Volume: theory against experiment

Sr5Mn5O13 (P4/m): experiment: 12.29 Å³/atom (293 K, diffraction) | calculated: r2SCAN 12.23 Å³/atom; r2SCAN+rVV10 12.06 Å³/atom; HSE06 12.22 Å³/atom; r2SCAN+U 12.32 Å³/atom
Tl6SI4 (P4/mnc): experiment: 36.69 Å³/atom (293 K, diffraction) | calculated: PBE0 40.44 Å³/atom; PBE 41.36 Å³/atom; PBEsol 35.62 Å³/atom; LDA 33.18 Å³/atom; HSE06 40.5 Å³/atom
Cu2(SeO3)2·H2O (P21/c): experiment: 11.85 Å³/atom (diffraction) | calculated: r2SCAN 11.87 Å³/atom; r2SCAN+U 11.89 Å³/atom
Li3TaO4 (P2/c): experiment: 9.40 Å³/atom (diffraction) | calculated: PBE 9.61 Å³/atom; r2SCAN+rVV10 9.2 Å³/atom; HSE06 9.33 Å³/atom; r2SCAN 9.31 Å³/atom
AgAuCl4 (C2/c): experiment: 24.88 Å³/atom (diffraction) | calculated: PET-OMAD-S+D3(BJ) (machine-learned potential) 22.2 Å³/atom; optB86b-vdW 24.21 Å³/atom; HSE06+D3 24.05 Å³/atom; r2SCAN 26.43 Å³/atom; LDA 21.58 Å³/atom
K4Sn9 (P21/c): experiment: 37.56 Å³/atom (293 K, diffraction) | calculated: r2SCAN 38.7 Å³/atom
Tm3Mn3Ga2Si (P-62m): experiment: 19.05 Å³/atom (diffraction) | calculated: r2SCAN 19.17 Å³/atom
Rb2NaRhF6 (Fm-3m): experiment: 15.31 Å³/atom (diffraction) | calculated: r2SCAN 15.18 Å³/atom; r2SCAN+D3(BJ) 14.94 Å³/atom; LDA 14.09 Å³/atom; PBE 16.19 Å³/atom; PBEsol 15.2 Å³/atom
Rb2YGaSi4O12 (C2/c): experiment: 15.22 Å³/atom (293 K, diffraction) | calculated: r2SCAN 15.23 Å³/atom
La3Si6N11 (P4bm): experiment: 12.59 Å³/atom (293 K, diffraction) | calculated: r2SCAN 12.61 Å³/atom; r2SCAN+rVV10 12.52 Å³/atom; HSE06 12.54 Å³/atom
Tl4CrI6 (Cccm): experiment: 35.57 Å³/atom (diffraction) | calculated: r2SCAN+U+rVV10 36.16 Å³/atom
KCuPO4·H2O (P21/c): experiment: 11.99 Å³/atom (diffraction) | calculated: r2SCAN+U 11.92 Å³/atom; r2SCAN 11.92 Å³/atom
C8H5N4NaO4 (P-1): experiment: 11.84 Å³/atom (296 K, diffraction) | calculated: r2SCAN+rVV10 11.16 Å³/atom
Pd(IO3)2 (Pbca): experiment: 14.76 Å³/atom (293 K, diffraction) | calculated: PBE0 16.2 Å³/atom; HSE06 16.33 Å³/atom; PBEsol 14.38 Å³/atom; r2SCAN 15.21 Å³/atom; LDA 13.33 Å³/atom
Cd4As2I3 (Pa-3): experiment: 30.46 Å³/atom (diffraction) | calculated: PBE0 31.74 Å³/atom; r2SCAN 31.48 Å³/atom; HSE06 31.87 Å³/atom; PBE 32.62 Å³/atom; LDA 28.97 Å³/atom
C6H10NO5P (P-1): experiment: 9.30 Å³/atom (293 K, diffraction) | calculated: r2SCAN+rVV10 8.62 Å³/atom